Compound & Symmetry & Case & Functional & Remark & Computed direct band gap [eV] & measured \\
\hline
orthorhombic LaSO(110) & Cmce & 10.7 Å thick film & r²SCAN & - & 2.329 & - \\
BP & - & (110) film, about 10 Å thick & WC & - & 1.457 & - \\
SnSiO4 & Cmmm & (010) surface, 13.0 Å film & PBEsol+D3(BJ) & - & 1.409 & - \\
rock-salt SnTe & Fm-3m & - & LDA & doubtful: the gap is so narrow that the bands may be crossed or inverted & 0.076 & band gap 0.18 eV (NaCl type, 300 K) \\
CaAl2Si2-type BaCd2As2 & P-3m1 & (10-11) surface, 10.4 Å film & r²SCAN & - & 0.663 & bulk BaCd2As2 (CaAl2Si2-type trigonal, P-3m1): band gap 0.4 eV (ceramic, four-probe electrical resistivity versus temperature) \\
orthorhombic SnO & Pmn2$_{1}$ & 2D form, 4 layers thick & r²SCAN+D3(BJ) & - & 2.344 & bulk SnO (P4/nmm): smallest direct gap 2.27 eV \\
orthorhombic ordered Na$_{0.5}$Li$_{0.5}$AlSe$_{2}$(110) & C222$_{1}$ & 13.2 Å thick film & PBEsol & - & 2.394 & - \\
zincblende CdS & - & - & PBE0@PBE & - & 2.638 & band gap 2.4 eV (sphalerite) \\
monoclinic SnSi$_{2}$N$_{4}$ & P2$_{1}$/m & - & PBEsol & - & 2.300 & - \\
tetragonal BaO$_{2}$ & - & - & HSE06@PBE & - & 3.976 & - \\
orthorhombic ordered Sn$_{0.5}$Ge$_{0.5}$O$_{2}$ & Pmn2$_{1}$ & - & optB88-vdW & - & 0.810 & - \\
cubic InP(110) & F-43m & 12.6 Å thick film & HSE06@PBE & - & 1.601 & bulk InP (zincblende, F-43m): band gap 1.34 eV (300 K, direct) \\